{"compound": "full-Heusler ScPd2Sn", "system": "+3% uniaxial strain along [001], other dimensions held", "experiment": "unstrained ScPd2Sn (BiF3 type, Fm-3m): band gap = 0 eV (a metal, no gap)", "method": "DFT (LDA)", "calculated band gap [eV]": 0.00}
{"compound": "chalcopyrite CuBS2", "system": "+1% biaxial strain in the (110) plane", "experiment": "unstrained CuBS2 (I-42d): band gap = 3.61 eV (powder, UV-Vis diffuse reflectance)", "method": "DFT-HSE06", "calculated band gap [eV]": 2.85}
{"compound": "trigonal ScTi", "space_group": "P-3m1, No. 164", "system": "4 + 4 superlattice", "method": "DFT-r2SCAN", "remark": "doubtful", "formation energy [eV per atom]": 0.06}
{"compound": "rhombohedral MgSnO3", "space_group": "R32, No. 155", "method": "DFT-r2SCAN", "Hill-averaged shear modulus G_H [GPa]": 88.10, "Young's modulus (Voigt–Reuss–Hill average) [GPa]": 225.2, "stiffness matrix element C11 [GPa]": 296.5, "stiffness matrix element C12 [GPa]": 123.0, "stiffness matrix element C13 [GPa]": 100.4}